We ran DFT (LDA) on the (110) surface of MnS [Fm-3m] (6.8 Å film) and found that its work function Φ is 4.60 eV. We ran r2SCAN+rVV10 on a neutral Si vacancy (site 7 of 9) in SnSi9 [Cm] (30-atom cell) (remark: doubtful: a label or description may not fit the structure that was computed) and found that its calculated gap between the highest occupied and lowest unoccupied levels is 0.000 eV. When a Bi atom occupying a Te lattice site (site 3 of 3) in ZnCdSeTe [P3m1] (1 in 9) is calculated with DFT-PBE, the a is 4.355 angstrom, the unit cell dimension c is 21.73 angstrom, the mean dopant–neighbour distance over the 4 closest atoms is 2.734 angstrom and the lattice volume change on a per-atom basis is 0.198 %. We ran DFT (LDA) on the (001) surface of γ-TiCu [P4/nmm] (17.5 Å film) and found that its work function Φ is 4.31 eV. We ran SevenNet-0 (machine-learned potential) on the (11-20) surface of NaBiSSe [R3m] (6.2 Å film) and found that its surface energy γ is 0.47 J/m2. We ran DFT-HSE06 on Pb$_{2}$SSe(11$\bar{2}$0) surface [R$\bar{3}$m] (10.6 Å film) and found that its valence band maximum below the vacuum level is 4.68 eV. We ran rev-vdW-DF2 on a 2D sheet of PbMgO$_{2}$ [P4mm] (1 layer) and found that its mean nearest-neighbour (NN) spacing is 2.143 angstrom, its vertical distance between the top and bottom atoms is 10.80 angstrom and its a is 3.987 angstrom. We ran PET-OMat-S (machine-learned potential) on TaVC$_{2}$ [P4/mmm] and found that its volume is 10.3 A^3/atom. We ran DFT-PBEsol on GaIn$_{2}$P$_{2}$Sb [P3m1] and found that its a is 4.195 angstrom and its unit cell dimension c is 10.40 angstrom. When Sb substituting for S in SnGeSSe [Pmn21] (12.5% Sb) is calculated with rev-vdW-DF2, the a is 3.949 angstrom, the unit-cell edge length b is 11.19 angstrom, the unit cell dimension c is 4.428 angstrom, the mean dopant–neighbour distance over the 3 closest atoms is 2.939 angstrom and the lattice volume change on a per-atom basis is 1.655 %. We ran r2SCAN+rVV10 on a P atom occupying a C lattice site (site 1 of 4) in GeSi$_{2}$C$_{2}$Sn [P3m1] (1 in 12) and found that its density of states within about 0.4 eV of the Fermi energy is 0.126 states/eV per atom. We ran PBEsol+D3(BJ) on a (100) film of InGaAs2 (about 12 Å thick ({11-20} on the underlying hexagonal axes), with Sb for the outermost As) and found that its valence band maximum below the vacuum level is 4.88 eV. We ran DFT-PBE on an As atom occupying a C lattice site (site 4 of 4) in SnSi$_{5}$C$_{4}$Ge$_{2}$ [P3m1] (1 in 12) and found that its ΔE$_{sub}$ is 0.22 eV. When InCsF$_{3}$ [Fm$\bar{3}$m] is calculated with PBEsol+D3(BJ), the volume is 19.8 A^3/atom. We ran DFT-HSE06 on the neutral O vacancy (next to 1 Ge and 2 Sn) in SnGeO$_{4}$ [Cmmm] (24-atom cell) and found that its calculated gap between the highest occupied and lowest unoccupied levels is 2.418 eV. We ran DFT-PBEsol on Ge2SnSi3N8 [Pm] and found that its Si–neighbour distance averaged over the 4 closest atoms is 1.783 angstrom and its Sn–neighbour distance averaged over the 4 closest atoms is 1.979 angstrom. When BST50 (BaSrTi$_{2}$O$_{6}$) [Fm$\bar{3}$m] is calculated with HSE06+D3(BJ) (remark: doubtful: it includes the strain energy of another functional's geometry), the ΔE$_{mix}$ vs. I4/mcm SrTiO$_{3}$ and I4/mcm BaTiO$_{3}$ is 7.115 meV/atom. In experiments on undoped Ga2PAs (alloy, F-43m), the band gap is 2.0 eV (300 K). We ran DFT-PBE on a S atom occupying an As lattice site (site 2 of 2) in Ga$_{2}$PAs [R3m] (1 in 8) and found that its calculated widest gap in the density of states around E$_{F}$ is 0.689 eV and its calculated gap between the highest occupied and lowest unoccupied levels is 0.000 eV. In experiments on Sc (hcp, P63/mmc), the work function is 3.5 eV. When fcc scandium(111) surface (5.4 Å film) is calculated with DFT-r2SCAN, the work function Φ is 3.57 eV. We ran DFT-PBE on R8 germanium(10$\bar{1}$0) surface [R$\bar{3}$] (9.4 Å film, hydrogen-capped) and found that its centre-to-centre vertical distance between the film's highest and lowest atoms other than hydrogen is 9.769 angstrom and its smallest separation between two non-hydrogen atoms is 2.450 angstrom. When the (010) surface of In2AlN3 [Imm2] (5.1 Å film) is calculated with DFT-PBEsol, the surface energy γ is 1.74 J/m2. We ran rev-vdW-DF2 on a 2D sheet of CdGeSe$_{2}$ [R3m] (1 layer) and found that its calculated minimum vertical band gap is 0.261 eV. As measured, W (bcc, Im-3m) has a mean surface energy of 2.8 J/m². We ran DFT-r2SCAN on A15 tungsten(111) surface (6.9 Å film) (remark: doubtful: it includes the strain energy of another functional's geometry) and found that its surface energy γ is 3.87 J/m2. When the (11-20) surface of CdHgS2 [R3m] (8.4 Å film) is calculated with PBE0@PBE, the CBM depth below vacuum is 4.19 eV.